Simulation summary

With r2SCANh, we obtain for ZnCd₃S₃Se (Amm2) (remark: doubtful: it includes the strain energy of another functional's geometry) an energy relative to the composition-weighted average of Zn₄S₃Se and Cd₄S₃Se in their Amm2 forms of 7.851 meV per atom.

Calculations on a sheet of CrBr₂ (C2/m) (4 layers thick) with PBE+D3(BJ) (remark: not the ground state) yield a magnetization M of 1.33 μB/atom.

Calculations on a neutral Li interstitial defect in WMoSe₂Te₂ (P-6m2) (cell size N_atoms = 24) with HSE06 (remark: doubtful) yield a net magnetic moment of the simulation cell (spin only) of 1 μ_B.

With r2SCAN, we obtain for a Si-on-Al substitution in Sc₂Al (P6₃/mmc) (1 out of 12) a D(E) averaged from about 0.4 eV below to about 0.4 eV above E_F of 1.042 states/eV per atom.

With r2SCAN, we obtain for vulcanite CuTe (remark: doubtful: it includes the strain energy of another functional's geometry) a formation energy per atom of -0.07 eV per atom. Experiment gives it a formation enthalpy of -0.122 eV per atom (give or take 0.016, at 298 K, from the electromotive force of cells).

Calculations on SeS (P2) with PBE+D3(BJ) yield an a-axis lattice constant of 4.765 angstrom, a cell length b of 4.134 angstrom and a c-axis length of 7.359 angstrom.

With r2SCAN, we obtain for neutral antisite Se on the S sublattice in W₂SSe₃ (P3m1) (24-atom host supercell, chemical potentials taken from the elemental phases) (remark: doubtful: it includes the strain energy of another functional's geometry) a defect formation enthalpy ΔH_f of 0.48 eV.

With PBE, we obtain for TiSn3S8 (R-3m) an a-axis lattice constant of 7.464 angstrom and a c-axis length of 17.54 angstrom.